PET-OMAD-S (machine-learned potential) gives orthorhombic AsNb2P2Ta [Imm2] a bulk modulus K of 178 GPa. r²SCAN gives tetragonal H4Na2Pd [I4/mmm] a formation energy from the elements of -0.32 eV per atom. BEEF-vdW predicts that 3R-molybdenum disulfide [R3m] (+3% uniaxial strain along [11-20], other dimensions held) (remark: without LO-TO splitting) has a highest optical phonon frequency at Γ of 445 1/cm. In experiments on unstrained MoS2 (P63/mmc), the highest zone-centre phonon is 470 cm⁻¹ (300 K, infrared reflectivity). MS2 gives RbBr [P63/mmc] a computed bandgap of 4.62 eV. Experimentally, RbBr (rock salt, Fm-3m) has a band gap of 7.2 eV (mostly low-temperature values). GGA-PBEsol predicts that tetragonal Cl6IrLiRb2 [I4/m] has a computed lowest direct band-gap energy E_dir of 1.345 eV. r²SCAN predicts that trigonal AlRh2Si2 [P-3m1] (on the lattice of Ni2AlSi2) has a ⟨dNN⟩ of 2.276 angstrom and a mean bond length between the Rh site and its 8 nearest neighbours of 2.394 angstrom. r2SCAN+SOC predicts that tetragonal EuIr2Ti2 [I4/mmm] has a magnetic moment per atom of 1.46 μB/atom. MACE-MPA-0 (machine-learned potential) gives monoclinic CsIn2O2Rb [Cm] a formation energy from the elements of -1.12 eV per atom.